Simulation summary

trigonal MgGeTeO6 [P312] | r2SCAN | net moment: 0.0 μB per atom
tetragonal lithium strontium bismuth iodide (LiSrBi2I) [P4/nmm] | rev-vdW-DF2 | net moment: 0.0 μB per atom
monoclinic Ge4Te3I2 [Cm] | r2SCAN+rVV10 | mean electron mass: 0.49 electron masses
orthorhombic TaNbSn intermetallic [Cmcm], element: Sn | a learned potential, harmonic, on a structure that the potential relaxed and DFT didn't | lowest optical phonon at Γ (negative if imaginary) by a learned potential: 87 cm⁻¹ | highest phonon at Γ without the LO shift by a learned potential: 222 cm⁻¹ | lowest phonon among the waves that double the cell (negative if imaginary) by a learned potential: 62 cm⁻¹ | most imaginary phonon (negative, or 0 if there is none) by a learned potential: 0 cm⁻¹ | top of the phonon spectrum by a learned potential: 226 cm⁻¹ | mean phonon frequency by a learned potential: 152 cm⁻¹
orthorhombic cesium lutetium cadmium telluride (CsLuCdTe3) [Cmcm] | r2SCAN+rVV10 | volume: 36 Å³ per atom [experimental value: volume 36.40 Å³/atom (293 K, diffraction)]
tetragonal calcium chromium arsenide (CaCr2As2) [I4/mmm] | r2SCAN | largest atomic moment: 3.08 μB | magnetisation: 0.00 T | size of the spin polarisation at Fermi level: 0.0 % | lead of parallel spins over the best other order: -255 meV per magnetic atom
rhombohedral Ca2MnZnSb2F2 [R3m] | HSE06 | calculated band gap: 1.2 eV
monoclinic Y2Po3O9 [C2] | r2SCAN (remark: without LO-TO splitting) | top optical phonon: 684 cm⁻¹
rhombohedral MgHg(CO3)2 [R-3] | r2SCAN | density: 5.38 g/cm³ | energy above competing phases: -10 meV/atom | cohesive energy: 5.07 eV/atom
rock-salt YSe [Fm-3m] | r2SCAN | energy of formation: -2.0 eV per atom
RbNaTa2O6 [Pmm2], element: Na | PBEsol, harmonic | lowest optical phonon at Γ (negative if imaginary) by PBEsol: 46 cm⁻¹ | highest phonon at Γ without the LO shift by PBEsol: 884 cm⁻¹ | lowest phonon among the waves that double the cell (negative if imaginary) by PBEsol: 45 cm⁻¹ | most imaginary phonon (negative, or 0 if there is none) by PBEsol: 0 cm⁻¹ | top of the phonon spectrum by PBEsol: 917 cm⁻¹ | mean phonon frequency by PBEsol: 303 cm⁻¹
IrSi2As3 [P21/m] | r2SCAN | energy of formation: -0.2 eV per atom
orthorhombic lead gallium bromide (PbGa2Br4) [Cmmm] | r2SCAN+rVV10 | largest Brillouin figure n⁷p²/ρv: 6269.6 10⁻⁹ m² s/kg | change of the mean refractive index with pressure: 138.44 10⁻³ per GPa | largest stress-optic coefficient: 128.92 per TPa | largest acousto-optic figure of merit for longitudinal sound: 638.2 10⁻¹⁵ s³/kg
monoclinic PbBeSiO4 [Cc] | r2SCAN | volume: 12 Å³ per atom
trigonal Li2B3N3Br2 [P321] | rev-vdW-DF2 | energy above competing phases: 29 meV/atom
rhombohedral strontium tin sulfide (Sr3SnS4) [R3m] | r2SCAN+rVV10 | mean electron mass: 0.46 electron masses